Simulation summary

monoclinic Bi1 Cl1 I2 in C2/m, #12 by HSE => calculated band gap 2.56 eV
BaTeCl6 in R-3 by r2SCAN+rVV10 => highest vibration at Γ, without the longitudinal shift 290 cm⁻¹, strongest Raman line between 120 and 400 cm⁻¹ 150 cm⁻¹, scattering efficiency of the strongest Raman line between 120 and 400 cm⁻¹ 669.0 10⁻⁹ per cm and steradian, scattering efficiency of all the Raman lines between 120 and 400 cm⁻¹, longitudinal ones aside 1894.0 10⁻⁹ per cm and steradian, share of the strongest Raman line between 120 and 400 cm⁻¹ in the spectrum's area 33 %
orthorhombic Ni2 Pt2 Rh1 Y1 in Cmmm, #65 by r²SCAN => formation energy -0.56 eV per atom
triclinic Ca1 Cl2 O4 in P$\bar{1}$, #2 by r2SCAN+rVV10 => formation energy -0.95 eV per atom [experimental value: Ca1 Cl2 O4 (phase not stated): formation enthalpy -162.1 kcal/mol (298 K)]
monoclinic Ge2 S1 Te1 in Cm, #8 by an independent-particle absorption spectrum (r2SCAN, shifted to HSE06's gap) => photon energy at which absorption reaches 1 per μm 1.07 eV, electronic permittivity by independent particles 23.32, spread of the onset of absorption between polarisations 0.18 eV, calculated height of the onset of absorption above the band gap 0.08 eV
rhombohedral Cs1 F3 Sn1 in R3m, #160 by r²SCAN => density 4.49 g/cm³, cohesive energy 3.97 eV/atom
Rh3Pt4Cu2 in P-3m1 by GGA-PBEsol => formation energy -0.05 eV per atom
monoclinic K1 Ta1 Te2 in P2$_{1}$/m, #11 by r2SCAN+rVV10 => net magnetic moment 0.00 μB per atom
hexagonal K2 O9 Si3 Ti1 in P6$_{3}$/m, #176 by HSE => net magnetic moment 0.00 μB per atom
IrSi3 in P63/mmc by r²SCAN => volume 15.0 Å³ per atom [experimental value: IrSi3 (P63mc): volume 13.57 Å³/atom (diffraction)]
tetragonal Ga1 Zr3 in I$\bar{4}$, #82 by PBE, from the Fermi surface => mean plasma frequency 1.12 eV
triclinic Ba4 K1 Nb3 S12 in P$\bar{1}$, #2 by r²SCAN => density 3.25 g/cm³, energy above competing phases 6 meV/atom, cohesive energy 4.92 eV/atom
W2O3Cl6 in Cmm2 by HSE => calculated least direct gap 2.95 eV
orthorhombic Na1 Pd1 Sb1 in Cmcm, #63 by r²SCAN => net magnetic moment 0.00 μB per atom
CaNi2P4 in I4/mmm by r²SCAN => formation energy -0.69 eV per atom
hexagonal B1 S1 Ti2 in P6$_{3}$/mmc, #194 by r²SCAN => formation energy -1.22 eV per atom
trigonal Cd2 Mg1 P2 in P$\bar{3}$m1, #164 by HSE => calculated band gap 0.95 eV
LiBeSb in F-43m by r²SCAN => density 4.49 g/cm³, energy above competing phases -7 meV/atom, cohesive energy 2.98 eV/atom
SrMg2P2 in P-3m1 by r2SCAN+rVV10 => formation energy -1.16 eV per atom
trigonal Cd2 P2 Yb1 in P$\bar{3}$m1, #164 by r²SCAN => formation energy -0.72 eV per atom
tetragonal B4 Fe4 Zn1 in P$\bar{4}$m2, #115 by r²SCAN => bulk modulus 207 GPa
trigonal Br7 Nb3 Se1 in P3m1, #156 by r2SCAN+D4 => net magnetic moment 0.00 μB per atom
monoclinic Hf3 K2 S3 Se3 in Cm, #8, wavelength: 633, thickness: 10 by r2SCAN+rVV10, for the best-conducting or the mean polarisation => energy of the lowest plasmon for the best-conducting or the mean polarisation 1.51 eV, photon energy at which transitions between bands give an ε2 of 1 for the best-conducting or the mean polarisation 2.33 eV
cubic Ca1 F8 Pb3 in Pm$\bar{3}$m, #221 by r²SCAN => electronic permittivity 2.96, lowest optical vibration 56 cm⁻¹, top vibration frequency 366 cm⁻¹
monoclinic Ca2 Ni3 O8 in C2/m, #12, temperature: 300 by Boltzmann equation in PET-MAD, on a structure that the potential relaxed and DFT didn't => share of the lattice thermal conductivity that is tunnelling between modes at 300 K by the Boltzmann equation in a learned potential 2 %, share of the heat-carrying phonons' scattering that is by four-phonon collisions at 300 K by the Boltzmann equation in a learned potential 3 %, free path beyond which half of the heat is carried at 300 K by the Boltzmann equation in a learned potential 52.3 nm
rhombohedral Li5 Sn2 in R$\bar{3}$m, #166 by r2SCAN+rVV10 => net magnetic moment 0.00 μB per atom
orthorhombic Nb1 Ni1 Te2 in Pmna, #53 by r2SCAN+rVV10 => volume 22.8 Å³ per atom
Ra2IBrF2 in P4mm, start: r²SCAN by G₀W₀@r2SCAN => least direct gap by G0W0 from r2SCAN 6.85 eV, excess of the least direct gap over the band gap by G0W0 from r2SCAN 0.00 eV
monoclinic Br3 O1 W1 in C2/m, #12 by HSE => calculated least direct gap 1.34 eV
monoclinic Cl1 O4 Ta1 in P2, #3 by r2SCAN+rVV10 => volume 14.9 Å³ per atom
NaCuH3 in Pm-3m by GGA-PBE => formation energy -0.02 eV per atom
CaSi2H4I2 in C2/m by r2SCAN with spin-orbit coupling => spin splitting at the valence edge in r2SCAN 0.000 meV, Rashba coefficient of the valence edge in r2SCAN 0.00 eV Å, spin splitting at the conduction edge in r2SCAN 0.000 meV, Rashba coefficient of the conduction edge in r2SCAN 0.00 eV Å, valley splitting of the valence edge in r2SCAN 0.000 meV